Simulation summary

[SevenNet-0 (machine-learned potential)] ZnHfO3 (R-3): modulus of rigidity (Hill average) = 32.77 GPa, Hill Young's modulus E_H = 91.86 GPa, C11 = 264.8 GPa, C12 = 149.3 GPa, C13 = 100.4 GPa, C33 = 200.2 GPa
[EAM (force field)] tetragonal PdAuCu (I4mm) (remark: doubtful: it relaxed to a cell whose proportions differ from the given one's by over 8%): modulus of rigidity (Hill average) = 38.69 GPa, Hill Young's modulus E_H = 107.0 GPa, C11 = 214.0 GPa, C12 = 108.9 GPa, C13 = 141.1 GPa, C33 = 163.2 GPa
[PET-MAD-S 1.6 (machine-learned potential)] orthorhombic YZrCu₂ (Amm2): modulus of rigidity (Hill average) = 22.33 GPa, Hill Young's modulus E_H = 61.20 GPa, Voigt-Reuss-Hill Poisson ratio ν_VRH = 0.370, longitudinal acoustic velocity (polycrystalline average) = 4.072 km/s, S-wave velocity of the polycrystalline material = 1.847 km/s, θ_D from elastic constants = 230.4 K
[EAM (force field)] Ta2AgPdAl2 (C2/m) (remark: doubtful: it relaxed to a cell whose proportions differ from the given one's by over 8%): modulus of rigidity (Hill average) = 40.12 GPa, Hill Young's modulus E_H = 110.1 GPa, Voigt-Reuss-Hill Poisson ratio ν_VRH = 0.372, longitudinal acoustic velocity (polycrystalline average) = 4.395 km/s, S-wave velocity of the polycrystalline material = 1.982 km/s, θ_D from elastic constants = 258.4 K
[MACE-MPA-0 (machine-learned potential)] cubic LaAgZn₂ (F-43m): modulus of rigidity (Hill average) = 5.20 GPa, Hill Young's modulus E_H = 15.16 GPa, C11 = 76.44 GPa, C12 = 51.59 GPa, C44 = 2.63 GPa, Voigt-Reuss-Hill Poisson ratio ν_VRH = 0.458
[PET-OMat-S (machine-learned potential)] tetragonal CuAgMnSiTe₄ (I-4): modulus of rigidity (Hill average) = 16.98 GPa, Hill Young's modulus E_H = 45.28 GPa, C11 = 59.65 GPa, C12 = 39.85 GPa, C13 = 37.34 GPa, C33 = 59.51 GPa
[PET-OMat-S (machine-learned potential)] tetragonal Zr₂RuZn (P4/mmm): modulus of rigidity (Hill average) = 48.92 GPa, Hill Young's modulus E_H = 130.3 GPa, C11 = 208.2 GPa, C12 = 96.01 GPa, C13 = 99.66 GPa, C33 = 165.1 GPa
[PET-OMAD-S (machine-learned potential)] cinnabar-type mercury selenide (P3₂21): modulus of rigidity (Hill average) = 13.46 GPa, Hill Young's modulus E_H = 34.98 GPa, C11 = 43.26 GPa, C12 = 14.32 GPa, C13 = 24.96 GPa, C33 = 54.75 GPa [experiment: HgSe (F-43m): shear modulus = 14.8 GPa (isotropic average of measured elastic constants)]
[SevenNet-0 (machine-learned potential)] trigonal RbCdLaF₆ (P312): modulus of rigidity (Hill average) = 9.37 GPa, Hill Young's modulus E_H = 24.40 GPa, C11 = 44.01 GPa, C12 = 25.57 GPa, C13 = 11.32 GPa, C33 = 20.98 GPa
[SevenNet-0 (machine-learned potential)] orthorhombic TaNbAs₂O₁₀ (Amm2): modulus of rigidity (Hill average) = 28.46 GPa, Hill Young's modulus E_H = 77.00 GPa, Voigt-Reuss-Hill Poisson ratio ν_VRH = 0.353, longitudinal acoustic velocity (polycrystalline average) = 5.297 km/s, S-wave velocity of the polycrystalline material = 2.526 km/s, θ_D from elastic constants = 339.1 K
[PET-OMAD-S (machine-learned potential)] hexagonal IrCuZn₄Si₂ (P-6m2): modulus of rigidity (Hill average) = 36.75 GPa, Hill Young's modulus E_H = 100.6 GPa, C11 = 219.9 GPa, C12 = 152.6 GPa, C13 = 53.32 GPa, C33 = 214.6 GPa
[PET-OMat-S+D3(BJ) (machine-learned potential)] Hg5S2Se3 (R3m): modulus of rigidity (Hill average) = 14.85 GPa, Hill Young's modulus E_H = 40.58 GPa, C11 = 75.64 GPa, C12 = 38.74 GPa, C13 = 36.39 GPa, C33 = 80.54 GPa
[DFT (LDA)] cubic KZnSb (F-43m): modulus of rigidity (Hill average) = 14.27 GPa, Hill Young's modulus E_H = 38.06 GPa, C11 = 87.34 GPa, C12 = 13.58 GPa, C44 = 6.60 GPa, Voigt-Reuss-Hill Poisson ratio ν_VRH = 0.334
[PET-OMat-S (machine-learned potential)] trigonal TaTi₂W₃C₃ (P3m1): modulus of rigidity (Hill average) = 110.6 GPa, Hill Young's modulus E_H = 286.3 GPa, C11 = 422.6 GPa, C12 = 120.7 GPa, C13 = 147.8 GPa, C33 = 411.4 GPa
[PET-OMAD-S (machine-learned potential)] tetragonal CuAl₂AsSe₂ (I-4m2): modulus of rigidity (Hill average) = 28.06 GPa, Hill Young's modulus E_H = 74.24 GPa, C11 = 117.2 GPa, C12 = 37.80 GPa, C13 = 57.51 GPa, C33 = 89.93 GPa
[DFT-PBEsol] trigonal Cs₃FBr₂ (P-3m1): modulus of rigidity (Hill average) = 5.89 GPa, Hill Young's modulus E_H = 15.64 GPa, C11 = 19.64 GPa, C12 = 11.54 GPa, C13 = 12.57 GPa